Computed values

Compound; Symmetry; System; Method; Computed VBM–CBM gap [eV]; observed
PbTe3; P4/nmm, #129; (100) surface, 11.2 Å film; DFT-r2SCAN; 0.00; -
Pt4S3Se3Te2; Cm, #8; ultrathin sheet, 1 layer; HSE06+D3(BJ); 0.50; -
TiHfSSe3; Pm, #6; ultrathin sheet, 1 layer; HSE06+D3(BJ); 0.67; -
Al2La8Ge; C2/m, #12; (001) surface, 13.4 Å film; r2SCAN+SOC; 0.00; -
BiMgBaF; P4/nmm, #129; (100) surface, 7.0 Å film; HISS+SOC; 0.85; bulk BiMgBaF (LaOAgS-type (1111) tetragonal, P4/nmm): band gap 0.9 eV (powder, diffuse reflectance)
MgRhZn; I4/mmm; (001) surface, 6.8 Å film; PBEsol+DMFT; 0.00; -
IrV3Zr2; P63/mmc, #194; (10-10) surface, 13.3 Å film; DFT-HSE06; 0.00; -
TiMo3Ga2C2; P3m1; (11-20) surface, 4.5 Å film; DFT-PBEsol; 0.00; -
Cd4ZnHgSe5Te; Cm; -; DFT-HSE06; 0.97; -
Zr2SeS; Pc, #7; -; mTASK; 0.20; -
Tc2P3; C2/m, #12; (100) surface, 10.2 Å film; r2SCAN+SOC; 0.00; -
K2YO6I; Fm-3m; (110) surface, 11.6 Å film; DFT-r2SCAN; 2.29; -